Computed values

## cubic perovskite NaNbO3
DFT (r2SCAN) results
theoretical smallest direct gap: 2.885 eV
expt.: NaNbO3 (Pbcm): smallest direct gap = 4.45 eV (295 K, spectroscopic ellipsometry)

## AgAlS2 in No. 160
r2SCAN50 results
theoretical smallest direct gap: 5.478 eV
median energy of the optical transitions: 9.884 eV
expt.: AgAlS2 (chalcopyrite, I-42d): band gap = 3.13 eV

## YScCu2O4 in No. 164, -3.6% equibiaxial strain in (0001), other strain components zero
LDA+U results
theoretical smallest direct gap: 2.907 eV

## CH2ClI in No. 33, (001)-plane biaxial strain: -1%
PBE0 results
theoretical smallest direct gap: 5.336 eV

## Hf4SnS7Se3 in No. 156
HSE06+D3 results
theoretical smallest direct gap: 2.120 eV

## Ba9Ge4O in I4/m, +1.5% uniaxial strain along [001]
AM05 results
remark: doubtful: the gap is so narrow that the bands may be crossed or inverted
theoretical smallest direct gap: 0.155 eV

## C10H24P2O4 in No. 12, [001] axis strained uniaxially by +2%
DFT-LDA results
theoretical smallest direct gap: 3.214 eV

## InGa3PAs3 in No. 25
TM results
theoretical smallest direct gap: 0.610 eV

## hexagonal CdTe, shear strain of +3% between the [0001] and [11-20] directions
DFT (r2SCAN) results
theoretical smallest direct gap: 1.167 eV
expt.: CdTe (P63mc): band gap = 1.47 eV (film, UV-Vis absorption)

## Cs2PtF6 in P-3m1
B3LYP results
theoretical smallest direct gap: 5.063 eV

## Zn6S5Te in No. 5
HSE06@PBE results
theoretical smallest direct gap: 2.679 eV

## C2H2N2S2 in Pbca, at 3 GPa
HSE06+D3(BJ) results
remark: doubtful: the cells may differ in a second way, such as a distortion that only some of them made, so their differences needn't come from the stated change
theoretical smallest direct gap: 3.735 eV

## SiI3 in No. 148
HSE06+D3 results
theoretical smallest direct gap: 4.033 eV

## SrGaSiH in No. 156
PBE0 results
theoretical smallest direct gap: 2.418 eV

## C6F8O4 in No. 2
HSE06+D3(BJ) results
theoretical smallest direct gap: 4.580 eV

## GaAlBP3 in No. 8, at the lattice parameters of GaAlBAs3
MS0 results
theoretical smallest direct gap: 2.050 eV